Calculated properties

HfSi5Ge6 (Cm) / WC / atomic volume 22.8 A^3/atom
Pb5S4Se (I4/mmm), under 1.5 GPa pressure / MACE-MPA-0 (machine-learned potential) / atomic volume 27.1 A^3/atom
BaCuSnO4 (I4mm) / SevenNet-l3i5 (machine-learned potential) / atomic volume 14.1 A^3/atom
RuSi2 (Fm-3m) / AM05 / atomic volume 14.8 A^3/atom
SrAl2Si2 (P-3m1) / DFT-PBE / atomic volume 22.8 A^3/atom
Ru3Mo (P6_3/mmc), biaxial ε_∥ = +1.5%, (0001) plane / DFT-r2SCAN / atomic volume 14.3 A^3/atom
Ag3CuCl4 (P-43m) / optB88-vdW / atomic volume 25.5 A^3/atom
FeCo2Pd (P4mm) / DFT-PBE / atomic volume 12.4 A^3/atom
NbC (P-6m2) / PBE+rVV10L / atomic volume 11.6 A^3/atom; vs measured: NbC (Fm-3m): volume = 11.16 Å³/atom (diffraction)
PbGe4SiN8 (C2/m) / DFT-PBE / atomic volume 10.9 A^3/atom
BN (Fmm2), +2% uniaxial strain along [010] / GFN1-xTB (tight binding) / atomic volume 9.5 A^3/atom; vs measured: unstrained BN (F-43m): volume = 5.91 Å³/atom (diffraction)
Ge3Si3N8 (Cc), biaxial ε_∥ = -1%, (100) plane / DFT-PBEsol / atomic volume 11.3 A^3/atom
Mo3WTe8 (Pmm2), +1% axial strain in the [100] direction / rev-vdW-DF2 / atomic volume 25.5 A^3/atom
NiCoHfSi2 (I-4m2), biaxial ε_∥ = -0.75%, (100) plane / PET-OMat-S (machine-learned potential) / atomic volume 13.3 A^3/atom
BiNaS2 (I4_1/amd), biaxial ε_∥ = +2%, (001) plane / DFT-PBEsol / atomic volume 23.7 A^3/atom
SnPb3Te4 (Pm-3m) / GFN1-xTB (tight binding) / atomic volume 28.7 A^3/atom
SiSn (P3m1) / GFN1-xTB (tight binding) / atomic volume 27.4 A^3/atom
SiGe (P3m1) / SevenNet-l3i5 (machine-learned potential) / atomic volume 22.0 A^3/atom
Ti2FeMnO6 (R3), under 4.5 GPa pressure / DFT-r2SCAN / atomic volume 10.2 A^3/atom
Al2ZnP2I2 (C2), biaxial ε_∥ = +1%, (001) plane / MACE-MPA-0 (machine-learned potential) / atomic volume 29.9 A^3/atom
TaGaSr2O6 (I4/m), -3% axial strain in the [001] direction / DFT-PBE / atomic volume 12.5 A^3/atom; vs measured: unstrained TaGaSr2O6 (I4/m): volume = 12.27 Å³/atom (298 K, diffraction)
TiZrHfGeO8 (I-4), +1.5% axial strain in the [001] direction / PET-MAD-S 1.6 (machine-learned potential) / atomic volume 10.6 A^3/atom
In3La (Pm-3m) / DFT (LDA) / atomic volume 25.2 A^3/atom
ZrHfCo4Si4 (Cmmm), -1.5% axial strain in the [010] direction / DFT-PBE / atomic volume 13.4 A^3/atom